First-principles data

* In2Ga3As5 (C2): PET-OMat-S (machine-learned potential) shear modulus (VRH average) 30.92 GPa, aggregate Young's modulus Y (VRH) 77.92 GPa, Hill-averaged Poisson ratio 0.260, empirical-model Hv 4.669 GPa, speed of sound (longitudinal, polycrystalline) 4.285 km/s, transverse sound velocity v_t of the polycrystalline aggregate 2.440 km/s
* GaAlSb2 (Cm), (010) surface, 5.5 Å film: DFT (PBEsol) E_vac − E_F 4.52 eV
* MoCrAl (I4mm), neutral Mo vacancy, 27-atom supercell: DFT (PBE) N(E) within ~0.4 eV of E_F 0.812 states/eV per atom, net μ_spin per cell 0.012 Bohr magnetons, max. atomic spin moment m_s 0.002 Bohr magnetons
* SnGeSeTe (R3m), substitutional Br impurity at the Te site, substituted fraction x = 1/7: DFT (PBE) lattice constant a 4.215 Å, lattice parameter c 22.29 Å, average of the 3 shortest interatomic distances from the doping site 3.022 Å, ΔV/V (per-atom volumes) -0.433 %
* W3MoN4 (Pmn21): PET-OMat-S (machine-learned potential) shear modulus (VRH average) 135.1 GPa, aggregate Young's modulus Y (VRH) 359.8 GPa, Hill-averaged Poisson ratio 0.332, speed of sound (longitudinal, polycrystalline) 6.155 km/s, transverse sound velocity v_t of the polycrystalline aggregate 3.088 km/s, Θ_D (elastic) 473.8 K
* W7Mo (P-4m2): PET-OMAD-S (machine-learned potential) volume per atom 15.9 Å3/atom
* matlockite-type bismuth oxychloride: PBE+D3(BJ) volume per atom 18.6 Å3/atom; vs lab value: volume 18.49 Å³/atom (293 K, diffraction)
* Si2CO6 (C2), B substituting for C, 25% B: DFT (PBEsol) net μ_spin per cell 0.976 Bohr magnetons, max. atomic spin moment m_s 0.146 Bohr magnetons
* rocksalt tantalum carbide(001) slab (Fm-3m), 4.4 Å thick layer: CHGNet 0.3.0 (machine-learned potential) γ_surf 0.77 J m-2; vs lab value: TaC (phase not stated): mean surface energy 1.29 J/m² (1373 K)
* SbSeBr (antimony selenobromide) (Pnma), neutral Br on the Se site, 24-atom supercell: PBE+D3(BJ) mean radial displacement of the defect's first coordination shell (positive outward) 0.158 Å, largest displacement magnitude among host-lattice atoms 0.375 Å
* Nb2RhGa (Pmmm), (110) surface, 9.3 Å film: DFT (PBEsol) calculated band gap E_g 0.00 eV
* Mg2SnBr6 (C2/m), sheet, layer number N = 1: TPSS VBM depth below vacuum 6.37 eV
* WSSe (P-3m1), sheet, 4 layers: WC VBM depth below vacuum 5.19 eV
* NaCl-type aluminum arsenide(110) slab, 13.0 Å thick layer: SCAN calculated band gap E_g 0.00 eV; vs lab value: bulk AlAs (F-43m): band gap 2.16 eV (298 K)
* magnesite (magnesium carbonate): HSE06@PBE calculated largest E_g near the Fermi energy 7.247 eV, calculated HOMO-LUMO gap 7.247 eV
* TiTaNi4 (F-43m): vdW-DF-C09 N(E) within ~0.4 eV of E_F 1.281 states/eV per atom, max. atomic spin moment m_s 0.001 Bohr magnetons
* PdAu(110) slab (Pm-3m), 6.8 Å thick layer: DFT (PBE) mean nearest-neighbour (NN) spacing 2.776 Å, z_max − z_min of the slab's atomic positions 4.560 Å, shortest interatomic distance 2.765 Å
* VS2 (vanadium disulfide) (R-3m), sheet, layer count 3: PBE+D3(BJ) N(E) within ~0.2 eV of E_F 0.715 states/eV per atom
* Ni2Ge (dinickel germanide) (P63/mmc), (10-10) face, 13.8 Å thick layer: DFT-LDA (remark: doubtful: it includes the strain energy of another functional's geometry) γ_surf 2.16 J m-2
* Cd3HgTe2S2 (Cm): DFT (PBEsol) E_mix (ref. Cd3HgTe4 and Cd3HgS4, both Cm) 47.58 meV atom⁻¹
* SnSi5C6 (P3m1), substitutional N impurity at the C site (site 1 of 6), with 4.17% nitrogen: DFT (PBEsol) (remark: doubtful) net μ_spin per cell 0.397 Bohr magnetons, max. atomic spin moment m_s 0.009 Bohr magnetons
* SnSiO4 (Pmn21): HSE06 hybrid DFT calculated band gap E_g 3.56 eV
* Pb4Te3S (Pm-3m): r2SCAN meta-GGA shear modulus (VRH average) 27.22 GPa, aggregate Young's modulus Y (VRH) 68.34 GPa, Hill-averaged Poisson ratio 0.255, speed of sound (longitudinal, polycrystalline) 3.248 km/s, transverse sound velocity v_t of the polycrystalline aggregate 1.862 km/s, Θ_D (elastic) 192.2 K
* HfSn2Te3S2Se, sheet: PET-OMat-S (machine-learned potential) enthalpy of formation -0.54 eV/atom
* Ni3Sn4(110) slab (C2/m), 11.6 Å thick layer: DFT (PBE) γ_surf 1.02 J m-2
* GaAlNP(11-20) slab (R3m), 5.3 Å thick layer: PBE+D3(BJ) (remark: doubtful: it includes the strain energy of another functional's geometry) γ_surf 1.10 J m-2
* GeSi2C2Sn(010) slab (Cm), 6.9 Å thick layer: DFT (PBEsol) mean nearest-neighbour (NN) spacing 1.967 Å, z_max − z_min of the slab's atomic positions 6.287 Å, shortest interatomic distance 1.784 Å
* Ge2SiN4 (Cc), neutral N vacancy (site 2 of 4), 28-atom supercell: r2SCAN+D3(BJ) net μ_spin per cell 1 Bohr magnetons, max. atomic spin moment m_s 0.096 Bohr magnetons
* TaZrS4 (P2/m): r2SCAN+rVV10 (remark: doubtful: it includes the strain energy of another functional's geometry) enthalpy of formation -1.52 eV/atom
* Ca2N (dicalcium nitride) (R-3m), substitutional C impurity at the N site, with 25% carbon: DFT (PBEsol) N(E) within ~0.4 eV of E_F 0.402 states/eV per atom
* FeCo2NiB2 (Cm), substitutional Al impurity at the Fe site, substituted fraction x = 1/6: DFT (PBEsol) N(E) within ~0.4 eV of E_F 0.972 states/eV per atom, spin polarization near E_F -35.22 %, net μ_spin per cell 16.72 Bohr magnetons, max. atomic spin moment m_s 1.911 Bohr magnetons
* Ni2InBi(100) slab (Pmn21), 4.0 Å thick layer: optB88-vdW γ_surf 0.89 J m-2